Calculated properties

| crystal | space group | system | theory | remark | theoretical band gap [eV] | experimental value |
|---|---|---|---|---|---|---|
| AlN | - | 2D slab | HSE06 | - | 4.00 | - |
| (100) AlScPAs surface | Pmn2_1 | 8.2 Å thick film | HSEsol | doubtful: the cells may differ in a second way, such as a distortion that only some of them made, so their differences needn't come from the stated change | 1.26 | - |
| Mg4H2O5 | P-3m1 | 2D slab, 2 ML | LDA | - | 2.73 | - |
| 2H-SnS2 | - | 2D slab, 4 ML | r²SCAN+D3(BJ) | - | 1.73 | SnS2 (P-3m1): band gap = 2.27 eV (monolayer) |
| V2RhCoGe2 | Pmn21 | (100) surface, 7.4 Å film | PBEsol | - | 0.00 | - |
| (010) VTaO5 surface | P2_1/m | 5.6 Å thick film | HSE06 | - | 3.50 | - |
| (0001) β-Si3N4 surface | - | 7.3 Å thick film | HSEsol | - | 3.15 | bulk Si3N4 (amorphous): band gap = 5.0 eV (approximate value) |
| (11-20) GaSrSiH surface | P3m1 | 4.2 Å thick film | HSE06@PBE | - | 1.10 | - |
| GaSb | - | (110) film, about 9 Å thick, with P for the outermost Sb | LDA | - | 0.33 | - |
| (11-20) Ti4SiPd surface | P-6m2 | 9.0 Å thick film | PW91 | - | 0.00 | - |
| GaAuS3 | Cc | - | PBEsol | - | 1.21 | - |
| Ca2CuO2Br2 | I4/mmm | - | r²SCAN+D3(BJ) | - | 0.00 | - |
| InAl5Y2 | I4/mmm | - | PBEsol | - | 0.00 | - |
| (010) Mo3W surface | Immm | 6.7 Å thick film | PBEsol | - | 0.00 | - |
| Pb3ZrSn2O9 | Amm2 | - | r2SCAN | - | 3.13 | - |
| Ta3NbSe8 | C2/m | - | HSE06 | - | 0.00 | - |
| rock-salt NaF | - | - | HSE06@PBE | - | 8.51 | band gap = 11.6 eV (NaCl structure) |
| AlSc2YN4 | Pmm2 | - | HSEsol | - | 1.32 | - |
| tetragonal TiSrO3 | - | - | HSE06+D3(BJ) | - | 3.47 | band gap = 3.22 eV (perovskite, single crystal, 8 K, photoluminescence) |
| Al2AsSb | Pmn2_1 | - | HSE06@PBE | - | 1.53 | - |
| (11-20) AlYN2 surface | R-3m | 6.4 Å thick film | PBEsol | - | 1.35 | - |
| (11-20) WP surface | P-6m2 | 8.0 Å thick film | PW91 | - | 0.00 | bulk WP (Pnma): band gap = 0 eV (a metal, no gap) |
| (11-20) GaInAs2 surface | P3m1 | 10.3 Å thick film | PBEsol | - | 0.93 | bulk Ga0.5In0.5As (alloy, F-43m): band gap = 0.75 eV |
| Sn2SiGeO8 | Immm | - | HSEsol | - | 2.90 | - |
| K4SeTe | R-3m | - | HSE06@PBE | - | 2.80 | - |
| ZrHfCl8 | P2 | - | HSE03 | - | 4.63 | - |
| LiAl3 | - | (111) film, about 12 Å thick | PBEsol | - | 0.00 | - |
| (11-20) Cd2AsCl surface | P3m1 | 4.4 Å thick film | r2SCAN | - | 2.12 | - |
| (11-20) In3PAs2 surface | P3m1 | 8.6 Å thick film | HSE06 | - | 1.56 | bulk In3PAs2 (alloy, F-43m): band gap = 0.7 eV (0 K, transmission edge and photoluminescence) |
| BiSeI | Pnma | - | HSE06 | - | 2.22 | band gap = 1.29 eV (powder, diffuse reflectance) |
| Ge2PBr | Pmn21 | - | HSE06@PBE | - | 1.52 | - |
| (010) SnGeO4 surface | P2_1/c | 4.6 Å thick film | HSE03 | - | 3.31 | - |